Computed values

## wurtzite cadmium sulfide(11-20) surface, 8.3 Å slab
PBEsol+D3 results
electron affinity: 4.00 eV
lab value: CdS (P63mc): electron affinity = 4.8 eV (single crystal, photoemission)

## ordered ZnSe0.5Te0.5(11-20) surface (P3m1), 8.2 Å slab
LAK results
electron affinity: 3.00 eV